First-principles data

Crystal & Space group & Case & Method & Remark & Result & experimental value \\
\hline
LiGaS2 & P21 & +2.4% uniaxial strain along [100] & DFT-PBEsol & - & lattice parameter a 6.698 Å; length of lattice vector b 6.171 Å; c-axis lattice parameter 7.927 Å; crystal density 2.854 g/cm3; nearest-neighbor distance averaged over all atoms 2.286 Å; smallest first-neighbour distance of gallium 2.205 Å & unstrained LiGaS2 (Pna21): density = 2.94 g/cm³ (calculated X-ray density) \\
CuInClBr & Amm2 & - & TPSS & doubtful: it includes the strain energy of another functional's geometry & ΔH$_f$ -0.41 eV per atom & - \\
magnesium antimonide (Mg$_3$Sb$_2$) & P$\bar{3}$m1 & biaxial ε$_∥$ = +1%, (11$\bar{2}$0) plane & PBEsol+D3(BJ) & without LO-TO splitting & top zone-centre optical mode 258 cm^-1 & - \\
silicon carbide (SiC) & P3m1 & at a pressure of 2 GPa & rev-vdW-DF2 & - & DOS within ~0.2 eV of E$_F$ 0.186 states/eV per atom & - \\
Th$_2$Al & I4/mcm & - & SevenNet-l3i5 (machine-learned potential) & - & B$_0$ 72 GPa & - \\
Zr2CN & C2/m & - & vdW-DF-cx & doubtful: it includes the strain energy of another functional's geometry & ΔH$_f$ -1.54 eV per atom & - \\
InGa$_4$AlN$_6$ & Cm & - & HSE06@PBE & - & calculated lowest direct bandgap 2.788 eV & - \\
Au$_2$Bi & P6$_3$/mmc & at a pressure of 0.5 GPa & PBE+D3 & - & calculated band gap E$_g$ 0.00 eV & Au2Bi (phase not stated) at ambient pressure: band gap = 0 eV (a metal, no gap) \\
LaNdCuO$_4$ & I4mm & - & DFT-PBEsol & doubtful: the run may have ended in a false, metastable or unconverged electronic or spin state & DOS within ~0.2 eV of E$_F$ 1.821 states/eV per atom; spin polarization ratio near the Fermi energy 95.76 % & - \\
griceite (lithium fluoride) & - & - & PBEsol+D3(BJ) & - & volume per atom 8.0 Å^3/atom & volume = 8.17 Å³/atom (diffraction) \\
Ru$_3$Pt & P$\bar{6}$m2 & biaxial ε$_∥$ = -0.5%, (0001) plane & DFT-PBEsol & - & lattice parameter a 2.694 Å; c-axis lattice parameter 17.38 Å; crystal density 15.15 g/cm3; nearest-neighbor distance averaged over all atoms 2.632 Å; smallest first-neighbour distance of platinum 2.694 Å; maximum distance from Pt to its first-shell neighbors 2.754 Å & - \\
VSiCSn & P3m1 & - & rev-vdW-DF2 & - & volume per atom 16.0 Å^3/atom & - \\
NiAs-type PtSb & P63/mmc & +2% biaxial strain in the (0001) plane, other dimensions held & DFT-PBE & - & DOS within ~0.2 eV of E$_F$ 0.491 states/eV per atom; mean Fermi velocity ⟨v$_F$⟩ 7.624 10⁵ m/s; total energy per atom referenced to zero strain 13.11 meV atom⁻¹; average in-plane normal stress (+ tensile, − compressive) 4.690 GPa & - \\
BiSb$_3$Se$_3$Te$_3$ & R3m & - & rev-vdW-DF2 & - & ΔH$_f$ -0.23 eV per atom & - \\
tin(IV) nitride (Sn$_3$N$_4$) & I$\bar{4}$3d & - & vdW-DF2 & doubtful: it includes the strain energy of another functional's geometry & ΔH$_f$ 0.45 eV per atom & - \\
graphite (C) & P63/mmc & -2.4% biaxial strain in the (0001) plane & rev-vdW-DF2 & - & volume per atom 8.3 Å^3/atom & unstrained C (P63/mmc): volume = 8.82 Å³/atom (diffraction) \\
ilmenite-type magnesium metagermanate & - & at a pressure of 2.5 GPa & DFT-r2SCAN & - & calculated band gap E$_g$ 4.92 eV & MgGeO3 (Pbca) at ambient pressure: optical gap = 5.68 eV (polycrystal, 295 K, diffuse reflectance) \\
MnBi$_2$Te$_4$ & R$\bar{3}$m & - & rev-vdW-DF2 & - & volume per atom 31.6 Å^3/atom & volume = 31.69 Å³/atom (diffraction) \\
Pb$_3$SnS$_4$ & Cmmm & - & DFT-PBE & doubtful: the gap is so narrow that the bands may be crossed or inverted & calculated lowest direct bandgap 0.041 eV & - \\
Pb$_2$HfTiO$_6$ & P4/mmm & - & DFT-r2SCAN & doubtful & average electron effective mass 0.80 m₀ & - \\
PtAg & Pm-3m & - & TPSS & - & ΔH$_f$ 0.17 eV per atom & - \\
FeIrNi2 & P-3m1 & - & PET-OMat-S (machine-learned potential) & - & B$_0$ 214 GPa & - \\
ordered Sn$_{0.5}$Ge$_{0.5}$O$_2$ & Cmmm & under uniaxial strain of +3% in the [100] direction & DFT (LDA) & - & total energy per atom referenced to zero strain 10.37 meV atom⁻¹; uniaxial stress (tension positive) 10.36 GPa & - \\
AuCu$_4$In$_3$ & P$\bar{6}$m2 & - & optB88-vdW & doubtful: it includes the strain energy of another functional's geometry & ΔH$_f$ 0.20 eV per atom & - \\